At the GW (G₀W₀@LDA) level, Sr2Br3I (P-6m2) (+2.25% biaxial strain in the (10-10) plane) shows a calculated bandgap energy of 5.07 eV.
At the DFT-PBE level, Ba2LiOsO6 (Fm-3m) (-0.75% biaxial strain in the (111) plane) shows a cell volume per atom of 13.6 A^3/atom. When unstrained Ba2LiOsO6 (Fm-3m) is measured, the volume is 13.31 Å³/atom (diffraction).
According to AM05, HfN (P6₃/mmc, #194) has a cell volume per atom of 11.7 A^3/atom. Experiment gives HfN (Fm-3m) a volume of 11.53 Å³/atom (diffraction).
According to r²SCAN+D4, GaP (R3̄m, #166) (-1% isotropic strain within the (112̄0) plane) has a calculated bandgap energy of 0.99 eV. In the lab, unstrained GaP (phase not stated) shows a band gap of 2.3 eV (rounded value).
According to HSE06@PBE, an atomically thin sheet of GeSe (in-plane εxx = εyy = +3%) has a calculated bandgap energy of 1.80 eV.
According to PET-OMat-S (machine-learned potential), antiperovskite Sc₃InN (Pm3̄m, #221) (+1% biaxial strain in (001), no Poisson relaxation) has an E_strain of 2.790 meV atom⁻¹ and a mean in-plane stress σ∥ (positive = tensile) of 2.448 GPa.
At the PET-MAD-S 1.6 (machine-learned potential) level, NbSiC₂ (P6₃mc, #186) shows a formation energy from the elements of -0.01 eV atom⁻¹.
According to DFT (LDA), Mo₆Cu₇ (R3̄m, #166) has a formation energy from the elements of 0.18 eV atom⁻¹.
According to DFT-PBEsol, PtSeTe (P3m1, #156) has a cell volume per atom of 21.8 A^3/atom.
At the revPBE level, TiSi (Cmmm, #65) shows a cell volume per atom of 14.9 A^3/atom.
At the DFT-PBEsol level, NbTi5C2N2 (C2) (+2% biaxial strain in the (001) plane) shows a DOS near EF (about ±0.2 eV) of 0.621 states/eV per atom, an E_strain of 12.72 meV atom⁻¹ and a mean in-plane stress σ∥ (positive = tensile) of 8.789 GPa.
According to DFT-PBE, Nd₂CuO₄ (I4/mmm, #139) (remark: doubtful) has a DOS near EF (about ±0.2 eV) of 0.298 states/eV per atom and a DOS spin polarization near EF of 49.22 %.
At the PET-OMat-S (machine-learned potential) level, ordered Ga₀.₅Al₀.₅P (R3m, #160) (remark: without LO-TO splitting) shows a highest optical phonon frequency at Γ of 428 cm-1.
At the PET-OMAD-S (machine-learned potential) level, zinc-blende InP shows a cell volume per atom of 25.4 A^3/atom. In experiments on it, the volume is 25.41 Å³/atom (diffraction).
According to PBE+U, NaGdCu2F8 (I422) has a magnetization M of 0.75 μ_B/atom.
At the DFT (LDA) level, TiSnSe₄ (P3m1, #156) (uniaxial strain ∥ [0001]: +2.25%) (remark: without LO-TO splitting) shows a highest optical phonon frequency at Γ of 274 cm-1.
At the MACE-MPA-0 (machine-learned potential) level, Fe2ZnB2 (Cmmm) shows a shear modulus (VRH average) of 122.5 GPa, a VRH Young's modulus of 300.1 GPa, a Poisson's ratio νH in the Hill approximation of 0.225, a polycrystalline longitudinal elastic wave velocity vl of 6.906 km s⁻¹, a vt (polycrystal) of 4.115 km s⁻¹ and a Debye temperature ΘD from the average sound velocity of 649.1 K.
According to PBE+D3(BJ), TiSSe (C2/m, #12) (constrained to the HfSSe lattice) has an average nearest-neighbor distance of 2.512 Å and an avg. NN distance at the Ti site (6 neighbors) of 2.537 Å.
At the SevenNet-0 (machine-learned potential) level, Ba₃GeO₅ (I4/mcm, #140) (remark: without LO-TO splitting) shows a highest optical phonon frequency at Γ of 689 cm-1.
At the DFT (LDA) level, WGe₂SiO₈ (Immm, #71) (+1.2% isotropic strain within the (001) plane) shows a DOS near EF (about ±0.4 eV) of 0.216 states/eV per atom, an E_strain of 4.867 meV atom⁻¹ and a mean in-plane stress σ∥ (positive = tensile) of 6.615 GPa.
According to MACE-MPA-0 (machine-learned potential), MgGeZn₂O₄ (Cm, #8) (remark: without LO-TO splitting) has a highest optical phonon frequency at Γ of 561 cm-1.
At the rigid-ion Morse (force field) level, TiSiO4 (Cmmm) (+3% biaxial strain in the (001) plane) shows a lowest zone-center optical phonon frequency (negative if imaginary) of 140.1 cm-1.
According to DFT-PBE, In₃PSb₂ (I4̄m2, #119) has a compression modulus of 43 GPa.
According to DFT-PBEsol, LiFePO₄ (Fdd2, #43) has a mass per unit volume of 3.663 g/cc, an average nearest-neighbor distance of 1.690 Å, a cell length a of 5.616 Å, a unit-cell parameter b of 11.11 Å, a c-axis lattice parameter of 9.170 Å and a closest interatomic contact involving iron of 2.004 Å. In the lab, LiFePO4 (olivine, Pnma) shows a density of 3.6 g/cm³ (theoretical (X-ray) density).